Calculated properties

Calculations on ordered Ta1.5Nb1.5W2Mo2 (#38) (50% unlike-species pairs, Amm2 ordering) with HSE06 yield a calculated band gap of 0.00 eV.
Calculations on CsSnBr3 (P4/mbm) (on the lattice of CsPbBr3) with PBEsol yield a strong-absorption onset (α = 10 μm⁻¹) of 1.951 eV, a reflectivity at 589 nm of 25.46 %, a refractive index at a wavelength of 589 nm of 2.859, an absorption index k at 589 nm of 0.671, a refractive index at a wavelength of 193 nm of 1.779 and an absorption index k at 193 nm of 0.709.
Calculations on C4H12Br2CuN20 (#104) with r2SCAN+D3(BJ)-ATM yield a total magnetic moment per atom of 0.03 μB/atom.
With B1WC, we obtain for In6AlGaSb8 (Amm2) a calculated band gap of 0.54 eV.
With LDA, we obtain for ordered Si0.5Ge2.5N4 (#6) (shear strain of +1.8% between the [001] and [010] directions) an effective mass of electrons of 0.31 m_0.
With r2SCAN, we obtain for C4Si (R3m) (+1.2% uniaxial strain along [0001]) a lattice parameter a of 2.766 Å, a length of lattice vector c of 34.66 Å, a density ρ of 3.304 g/cm³, an average distance from each atom to its closest neighbor of 1.617 Å, a shortest center-to-vertex distance in the Si coordination polyhedron of 1.764 Å and a maximum distance from Si to its first-shell neighbors of 1.917 Å.
Calculations on rock-salt TiC (Fm-3m) with LDA yield a mean atomic volume of 9.7 Å³/atom. When TiC (Fm-3m) is measured, the volume is 10.13 Å³/atom (diffraction).
Calculations on Sc5MnPd4 intermetallic (#123) (ferromagnetic order) with HSE06 (remark: doubtful) yield a maximum local spin moment of 3.925 Bohr magnetons.